DFT results

We ran PBEsol+DMFT on PbCr2O6 (P-31m, no. 162) and found that its largest screened d-shell local moment in the paramagnetic phase is 1.071 μB, its instantaneous d-shell moment (maximum over sites) is 1.978 μB and its quasiparticle mass renormalisation is 2.302. We ran rMS-RPBEl on YScAu2O6 (P2/m, no. 10) (remark: doubtful: it includes the strain energy of another functional's geometry) and found that its ΔEf is -1.6 eV per atom. We ran r2SCAN+D3(BJ) on Ga2Te2S3 (C2/m) and found that its density ρ is 4.515 g/cm^3, its avg. NN distance rNN is 2.455 angstrom, its a-axis lattice constant is 13.03 angstrom, its cell length b is 3.760 angstrom, its lattice parameter c is 9.036 angstrom and its interaxial angle β in the conventional cell is 125.4 deg. We ran rigid-ion Morse (force field) on Sr2MnO3 (Immm, no. 71) (-0.5% strain applied along the [010] axis) (remark: doubtful: it relaxed to a cell whose proportions differ from the given one's by over 8%) and found that its volume is 16 Å³/atom. We ran r2SCAN+D3(BJ) on H-phase Ti2AlN ((0001) in-plane biaxial strain of +1%) and found that its N(E) within ~0.2 eV of EF is 0.446 states/eV per atom, its ΔE vs. the undeformed cell is 2.803 meV/atom and its average in-plane stress (σxx + σyy)/2 (tensile > 0) is 3.518 GPa. When tetragonal TiIr is calculated with r2SCAN, the N(E) within ~0.2 eV of EF is 0.868 states/eV per atom and the avg. Fermi velocity vF is 4.505 10⁵ m/s. We ran HSE06 on La2S2Se (Immm, no. 71) and found that its theoretical Eg^dir is 3.093 eV. When Pd3Ir3GeSi2 (P-6) is calculated with SevenNet-0 (machine-learned potential), the shear modulus (VRH average) is 38.68 GPa, the Hill-averaged Young's modulus is 109.0 GPa, the elastic constant C11 is 266.7 GPa, the elastic constant C12 is 183.8 GPa, the elastic constant C13 is 175.4 GPa and the elastic constant C33 is 213.8 GPa. When MgZn5S4Se2 (P3m1, no. 156) is calculated with PBEsol+D3(BJ), the electron effective mass m* is 0.17 m₀. We ran HSE06+BSE on Mg7CdO8 (Pmmm) and found that its lowest direct exciton binding energy is 0.845 eV and its 589 nm refractive index with excitonic contributions included is 1.831. We ran HSE06 on Sn2GeSiO8 (C2/m, no. 12) and found that its theoretical band-gap energy is 3.4 eV. Experiment gives Al0.5In0.5N (alloy, wurtzite, P63mc) an optical gap of 2.56 eV (film, sputtered on sapphire, degenerate n-type 10^20-10^21 cm-3, Burstein-Moss shifted). We ran HSE06 on InAlN2 (R-3m, no. 166) (P = 7.5 GPa) and found that its theoretical Eg^dir is 3.823 eV. Experimentally, Ga4PAs3 (alloy, F-43m) has a band gap of 1.72 eV (film, photoluminescence). We ran r2SCAN-L on Ga4PAs3 (P-4m2, no. 115) and found that its theoretical Eg^dir is 1.009 eV. We ran SCAN on SrInSnH (P3m1, no. 156) and found that its theoretical band-gap energy is 0.5 eV. When BP (F-43m) is measured, the smallest direct gap is 4.25 eV (film, photo- and electroreflectance). We ran GW (G₀W₀@HSE06) on BP (P-6m2, no. 187) and found that its theoretical Eg^dir is 1.416 eV. When Zn4SSeTe2 (Cm, no. 8) (-3% strain applied along the [010] axis) is calculated with Stillinger-Weber (force field), the ΔE vs. the undeformed cell is 8.476 meV/atom and the uniaxial stress (tension positive) is -3.671 GPa. We ran r2SCAN on Mg2ScTaO6 (R3, no. 146) (remark: without LO-TO splitting) and found that its ω_max(Γ) is 790 cm^-1. We ran PBEsol+U on Sr2LaFeO6 (Fm-3m) (remark: not the ground state) and found that its volume is 14 Å³/atom. When CaAuCd3 (I4mm, no. 107) is calculated with HSE06 (remark: without LO-TO splitting), the ω_max(Γ) is 156 cm^-1. When MgLa3O (Pm-3m, no. 221) is calculated with MACE-MPA-0 (machine-learned potential) (remark: without LO-TO splitting), the ω_max(Γ) is 215 cm^-1. When YInS3 (Cm, no. 8) is calculated with HSE06+D3(BJ), the volume is 24 Å³/atom. We ran PET-OMat-S (machine-learned potential) on TaVMoRh (F-43m, no. 216) and found that its volume is 15 Å³/atom. In experiments on In4Se3 (Pnnm), the Young's modulus is 47 GPa (ultrasonic pulse-echo). We ran PET-MAD-S 1.6 (machine-learned potential) on In4Se3 (R-3m, no. 166) and found that its shear modulus (VRH average) is 18.42 GPa, its Hill-averaged Young's modulus is 48.41 GPa, its elastic constant C11 is 69.50 GPa, its elastic constant C12 is 28.81 GPa, its elastic constant C13 is 33.13 GPa and its elastic constant C33 is 61.46 GPa. When Mg2Sn2Se3Te (Cm) is calculated with PBEsol, the ΔEf is -0.7 eV per atom.